Simulation summary

| Crystal | Space group | System | Method | Result | measured |
|---|---|---|---|---|---|
| C15 Ni2Zr | - | - | GGA-PBE | lattice constant a 6.970 Å; density 8.184 g/cm³; mean distance to the nearest neighbour 2.606 Å | a = 6.915 Å (diffraction) |
| Hf4C3N | Cmmm | -1.5% uniaxial strain along [100] | GGA-PBEsol | lattice constant a 6.380 Å; lattice constant b 9.173 Å; lattice constant c 3.251 Å; density 13.33 g/cm³; mean distance to the nearest neighbour 2.276 Å; shortest distance from Hf to its first shell of neighbours 2.272 Å | - |
| GeSb2S2Te2 | R3m | - | rev-vdW-DF2 | lattice constant a 4.072 Å; lattice constant c 38.42 Å; density 5.737 g/cm³; mean distance to the nearest neighbour 2.819 Å | - |
| TiFe3O6 | R3 | - | GGA-PBEsol | lattice constant a 4.919 Å; lattice constant c 13.84 Å; density 5.351 g/cm³; mean distance to the nearest neighbour 1.921 Å | - |
| MoW2Ta | P2/m | - | GGA-PBEsol | lattice constant a 2.757 Å; lattice constant b 4.493 Å; lattice constant c 5.250 Å; density 16.73 g/cm³; mean distance to the nearest neighbour 2.738 Å; β of the conventional cell 100.3 ° | - |
| TiHfN2 | Pmmn | -1.5% (001) biaxial strain | GGA-PBE | lattice constant a 3.078 Å; lattice constant b 4.348 Å; lattice constant c 6.288 Å; density 10.04 g/cm³; mean distance to the nearest neighbour 2.150 Å; shortest distance from Hf to its first shell of neighbours 2.175 Å | - |
| SnSi5C2 | Cm | +1.5% (001) biaxial strain | r²SCAN | lattice constant a 12.23 Å; lattice constant b 3.609 Å; lattice constant c 6.150 Å; density 3.523 g/cm³; mean distance to the nearest neighbour 2.055 Å; shortest distance from Si to its first shell of neighbours 1.914 Å | - |
| WTa3O8 | Immm | at p = 20 GPa | GGA-PBEsol | lattice constant a 5.499 Å; lattice constant b 6.866 Å; lattice constant c 6.885 Å; density 10.92 g/cm³; mean distance to the nearest neighbour 1.954 Å; mean distance from the Ta site to its 6 nearest neighbours 2.005 Å | - |
| SnSiGe2 | R3m | -3% (0001) biaxial strain | GGA-PBEsol | lattice constant a 3.994 Å; lattice constant c 41.13 Å; density 5.121 g/cm³; mean distance to the nearest neighbour 2.454 Å; shortest distance from Si to its first shell of neighbours 2.381 Å; longest distance from Si to its first shell of neighbours 2.430 Å | - |
| Sn3GeO8 | Immm | -0.75% uniaxial strain along [010] | GGA-PBE | lattice constant a 6.334 Å; lattice constant b 6.661 Å; lattice constant c 6.723 Å; density 6.519 g/cm³; mean distance to the nearest neighbour 1.986 Å; shortest distance from Sn to its first shell of neighbours 2.022 Å | - |
| Ta2NaKS6 | P4/mmm | at p = 4 GPa | GGA-PBEsol | lattice constant a 4.731 Å; lattice constant c 9.458 Å; density 4.835 g/cm³; mean distance to the nearest neighbour 2.558 Å; shortest distance from Ta to its first shell of neighbours 2.357 Å; longest distance from Ta to its first shell of neighbours 2.372 Å | - |
| ZnS (zinc sulphide) | P63mc | input structure: variant 1 in space group P63mc | r²SCAN | lattice constant a 3.810 Å; lattice constant c 62.20 Å; density 4.139 g/cm³; mean distance to the nearest neighbour 2.333 Å; shortest distance from Zn to another atom 2.332 Å | ZnS (phase not stated): density = 4 g/cm³ |